Experiment gives GaP (F-43m) a formation enthalpy of -102.5 kJ/mol (cubic, 298 K). At the LDA level, 3C-gallium phosphide shows a formation energy from the elements of -0.4 eV atom⁻¹.

At the r2SCAN+D3(BJ)-ATM level, N2 V1 Zn1 (R3̄m) shows a DOS within ~0.2 eV of E_F of 0.626 states/eV per atom and a mean Fermi velocity ⟨v_F⟩ of 2.783 10⁵ m/s.

According to r2SCAN, Sc1 Sn1 Te1 (P4/nmm) ((001) biaxial strain, ε = -0.5%) has an average volume per atom of 25 A^3/atom.

At the PBEsol+DMFT level, NiGe₂ (nickel digermanide) (Pnnm) (at the lattice parameters of PtGe₂) shows a largest long-lived d-shell local moment in the paramagnetic state of 0.048 μB, a largest instantaneous d-shell magnetic moment of 1.008 μB and a mass enhancement factor of 1.121.

According to r2SCAN, Bi1 Br6 Cs1 Sr1 (P312) ((112̄0) biaxial strain, ε = -0.8%) has a lattice parameter along the a axis of 7.694 Å, a unit-cell parameter c of 7.821 Å, a mass density of 3.733 g/cc, an average nearest-neighbor distance of 2.982 Å, a shortest Sr–neighbor distance in the first coordination shell of 3.048 Å and a longest Sr bond length in the first coordination shell of 3.052 Å.

According to r2SCAN, ZnMn4S2Te3 (R3m) has a formation energy from the elements of -0.7 eV atom⁻¹.

At the RPA@r2SCAN level, Co1 H1 O2 (Cmc2₁) shows a formation energy from the elements of -1.1 eV atom⁻¹.

According to PBEsol, Al1 Ga2 N4 Sc1 (Cmmm) ((010) biaxial strain, ε = +3%) has an average volume per atom of 10 A^3/atom.

At the MS0 level, Ge1 Ti1 W1 (I4mm) shows an average volume per atom of 15 A^3/atom.

At the PBEsol level, Al2 As4 In3 Sb1 (R3m) shows an average volume per atom of 27 A^3/atom.

According to PET-OMat-S (machine-learned potential), AgCuZnGeSe4 (I-4) has a formation energy from the elements of -0.3 eV atom⁻¹.

At the r2SCAN level, Cr1 Ir1 Ta2 (P4/mmm) (at a pressure of 16 GPa) shows a lattice parameter along the a axis of 3.062 Å, a unit-cell parameter c of 6.192 Å, a mass density of 17.34 g/cc, an average nearest-neighbor distance of 2.632 Å, a shortest Ta–neighbor distance in the first coordination shell of 2.602 Å and a longest Ta bond length in the first coordination shell of 3.306 Å.

At the r2SCAN+D3(BJ) level, F1 Na2 O2 Rh1 (P3̄m1) shows a lowest q = 0 optical phonon frequency ν_opt (minus sign if imaginary) of 128.2 cm^-1, an average ε_∞ of 4.344, a mean long-wavelength refractive index of 2.084 and a birefringence (n_e − n_o) of -0.682.

At the PET-OMat-S (machine-learned potential) level, Hf2Nb7 (C2/m) shows an average volume per atom of 19 A^3/atom.

At the MACE-MPA-0 (machine-learned potential) level, La1 Pd2 Zr1 (P4/mmm) shows a bulk modulus of 75 GPa.

As measured, Ba2 Co1 Cu2 O2 S2 (I4/mmm) at ambient pressure has an ordered moment of 4.45 μB (for Co, powder neutron diffraction). According to HSE06, Ba2 Co1 Cu2 O2 S2 (I4/mmm) (at a pressure of 3 GPa) has a largest on-site spin moment of 2.422 μB.

At the HISS level, Ag1 Cu1 Si1 Te4 Zn1 (I4̄) shows a computed E_g^dir of 1.321 eV.

According to CHGNet 0.3.0 (machine-learned potential), Pb2 Se1 Te1 (R3̄m) ((0001) biaxial strain, ε = -3%) has a lowest q = 0 optical phonon frequency ν_opt (minus sign if imaginary) of 13.25 cm^-1.

According to PBEsol, Cd1 La2 O6 Pb1 (R3) has a static dielectric constant κ of 19.

According to r2SCAN, B1 O4 V1 (I4₁/amd) (remark: without LO-TO splitting) has a top zone-centre optical mode of 1013 cm^-1.

According to PBEsol, C1 Ge5 (P2₁) (uniaxial [010] strain of +1.5%) has a computed VBM–CBM gap of 0.0 eV.

At the PBEsol level, CrB-type scandium monosilicide (Cmcm) (at a pressure of 2.5 GPa) shows an average volume per atom of 17 A^3/atom.

According to PBEsol, Au1 Li1 Te1 (F4̄3m) has a bulk modulus of 63 GPa.

At the PET-OMat-S (machine-learned potential) level, B2 Ca1 S4 (Cccm) shows an average volume per atom of 18 A^3/atom.